Simulation summary

* InGaS2, atomically thin sheet: DFT-PBEsol unit cell dimension a 3.701 Å, mean nearest-neighbor separation 2.430 Å, vertical distance between the top and bottom atoms 4.913 Å, minimum first-shell distance around S 2.373 Å, d_max from S to its first coordination shell 2.486 Å
* hexagonal PbSrSn2O6 [P-6m2, No. 187], pressure: 6 GPa: DFT-r2SCAN unit cell dimension a 5.542 Å, lattice parameter c 5.359 Å, ρ 7.318 g/cm^3, mean nearest-neighbor separation 2.207 Å, minimum first-shell distance around Sn 2.064 Å, d_max from Sn to its first coordination shell 2.069 Å
* tetragonal RbFeF4 [P4/mmm, No. 123]: DFT-PBEsol unit cell dimension a 3.886 Å, lattice parameter c 6.405 Å, ρ 3.731 g/cm^3, mean nearest-neighbor separation 2.098 Å
* Sr2CuO4 [I4/mmm], -3% uniaxial strain along [001]: DFT (LDA) unit cell dimension a 3.824 Å, lattice parameter c 11.71 Å, ρ 5.875 g/cm^3, mean nearest-neighbor separation 2.011 Å, minimum first-shell distance around Cu 1.855 Å, d_max from Cu to its first coordination shell 1.912 Å; vs experiment: unstrained Sr2CuO4 (I4/mmm): a = 3.795, c = 12.507 Å (oxygen content 4-δ)
* wurtzite BN: DFT-PBEsol unit cell dimension a 2.542 Å, lattice parameter c 4.204 Å, ρ 3.503 g/cm^3, mean nearest-neighbor separation 1.560 Å; vs experiment: a = 2.55, c = 4.215 Å (wurtzite (B4), X-ray powder diffraction), density 3.47 g/cm³ (wurtzite, calculated from X-ray data)
* monoclinic TiV2NbO8 [Pm, No. 6], +1% (010) biaxial strain: DFT-PBEsol unit cell dimension a 6.140 Å, lattice constant b 3.846 Å, lattice parameter c 8.651 Å, ρ 3.013 g/cm^3, mean nearest-neighbor separation 1.850 Å, minimum first-shell distance around V 1.763 Å
* monoclinic LaYTa2O8 [P2, No. 3]: DFT-PBE unit cell dimension a 5.243 Å, lattice constant b 5.668 Å, lattice parameter c 5.426 Å, ρ 7.440 g/cm^3, mean nearest-neighbor separation 2.005 Å, conventional unit cell angle β 96.65 deg
* orthorhombic Sn2GeSiO8 [Imm2, No. 44], -2.4% (001) biaxial strain: DFT-PBE unit cell dimension a 6.367 Å, lattice constant b 6.401 Å, lattice parameter c 6.136 Å, ρ 6.191 g/cm^3, mean nearest-neighbor separation 1.868 Å, minimum first-shell distance around Si 1.772 Å
* GeSi3C6 [R3m]: rev-vdW-DF2 unit cell dimension a 2.816 Å, lattice parameter c 44.41 Å, ρ 3.740 g/cm^3, mean nearest-neighbor separation 1.744 Å
* hexagonal Ge3Si3N8 [P-6, No. 174], ε_[11-20] = -1%, uniaxial: DFT-PBEsol unit cell dimension a 7.841 Å, lattice parameter c 2.998 Å, ρ 4.341 g/cm^3, mean nearest-neighbor separation 1.763 Å, minimum first-shell distance around N 1.731 Å, d_max from N to its first coordination shell 1.854 Å
* monoclinic Mg2MnMoO6 [P2_1/c, No. 14]: PBE+U unit cell dimension a 5.209 Å, lattice constant b 5.373 Å, lattice parameter c 9.381 Å, conventional unit cell angle β 123.6 deg
* rhombohedral SnSi4Ge5 [R3m, No. 160]: DFT-PBE unit cell dimension a 4.041 Å, lattice parameter c 49.74 Å, ρ 4.207 g/cm^3, mean nearest-neighbor separation 2.450 Å
* hexagonal W2MoReS8 [P-6m2, No. 187], pressure: 0.5 GPa: r2SCAN+D3(BJ) unit cell dimension a 3.174 Å, lattice parameter c 24.37 Å, ρ 7.080 g/cm^3, mean nearest-neighbor separation 2.399 Å, minimum first-shell distance around W 2.406 Å, d_max from W to its first coordination shell 2.406 Å
* PbZrO3 [Amm2]: DFT-PBE unit cell dimension a 4.153 Å, lattice constant b 5.914 Å, lattice parameter c 6.067 Å, ρ 7.720 g/cm^3, mean nearest-neighbor separation 2.104 Å; vs experiment: a = 4.134, b = 5.89, c = 5.897 Å (diffraction, on the paper's own axes); PbZrO3 (Pbam): density 8.3 g/cm³
* monoclinic HfSnSe4 [C2/m, No. 12], +2.4% (100) biaxial strain: PBE+D3(BJ) unit cell dimension a 13.85 Å, lattice constant b 3.861 Å, lattice parameter c 13.47 Å, ρ 6.549 g/cm^3, mean nearest-neighbor separation 2.690 Å, minimum first-shell distance around Sn 2.720 Å
* rhombohedral Sc2AlGaO6 [R3, No. 146], +1.2% (0001) biaxial strain: DFT-PBEsol unit cell dimension a 5.179 Å, lattice parameter c 13.34 Å, ρ 4.545 g/cm^3, mean nearest-neighbor separation 1.950 Å, minimum first-shell distance around Ga 1.947 Å, d_max from Ga to its first coordination shell 2.102 Å
* orthorhombic SrRuO3 [Cmcm, No. 63], pressure: 5 GPa: DFT-PBEsol unit cell dimension a 3.188 Å, lattice constant b 9.845 Å, lattice parameter c 7.357 Å, ρ 6.808 g/cm^3, mean nearest-neighbor separation 2.074 Å, minimum first-shell distance around O 1.923 Å; vs experiment: SrRuO3 (orthorhombic, Pnma) at ambient pressure: density 6.484 g/cm³
* tetragonal PtCu [P4/mmm, No. 123], pressure: 6 GPa: DFT-PBEsol unit cell dimension a 2.712 Å, lattice parameter c 3.520 Å, ρ 16.59 g/cm^3, mean nearest-neighbor separation 2.603 Å, minimum first-shell distance around Pt 2.603 Å, d_max from Pt to its first coordination shell 2.712 Å; vs experiment: PtCu (hongshiite, R-3m) at ambient pressure: density 15.63 g/cm³
* trigonal SnPt2S6 [P-31m, No. 162], +1% (0001) biaxial strain: PBE+D3(BJ) unit cell dimension a 6.267 Å, lattice parameter c 5.372 Å, ρ 6.373 g/cm^3, mean nearest-neighbor separation 2.422 Å, minimum first-shell distance around Sn 2.569 Å, d_max from Sn to its first coordination shell 2.569 Å
* rhombohedral LiAc4HgGe2 [R-3m, No. 166], ε_[0001] = +2%, uniaxial: DFT-r2SCAN unit cell dimension a 5.556 Å, lattice parameter c 28.09 Å, ρ 8.365 g/cm^3, mean nearest-neighbor separation 3.365 Å, minimum first-shell distance around Ac 3.327 Å, d_max from Ac to its first coordination shell 3.964 Å
* hexagonal BiVSe4 [P-6m2, No. 187]: PBE+D3(BJ) unit cell dimension a 3.501 Å, lattice parameter c 12.99 Å, ρ 6.934 g/cm^3, mean nearest-neighbor separation 2.713 Å, minimum first-shell distance around Se 2.540 Å, d_max from Se to its first coordination shell 2.886 Å
* trigonal HfZrSnS6 [P3m1, No. 156], +2% (0001) biaxial strain: PBE+D3(BJ) unit cell dimension a 3.706 Å, lattice parameter c 17.07 Å, ρ 4.751 g/cm^3, mean nearest-neighbor separation 2.574 Å, minimum first-shell distance around Zr 2.569 Å, d_max from Zr to its first coordination shell 2.571 Å
* monoclinic ZrTi3O8 [C2/m, No. 12]: DFT (LDA) unit cell dimension a 9.194 Å, lattice constant b 6.018 Å, lattice parameter c 4.631 Å, ρ 4.703 g/cm^3, mean nearest-neighbor separation 1.947 Å, conventional unit cell angle β 90.50 deg
* monoclinic Cs3Bi7Se12 [Cm, No. 8]: DFT-PBEsol unit cell dimension a 27.21 Å, lattice constant b 4.188 Å, lattice parameter c 13.14 Å, ρ 6.522 g/cm^3, mean nearest-neighbor separation 2.943 Å, conventional unit cell angle β 107.3 deg; vs experiment: a = 27.733, b = 4.177, c = 13.286 Å (293 K, X-ray diffraction, on the paper's own axes)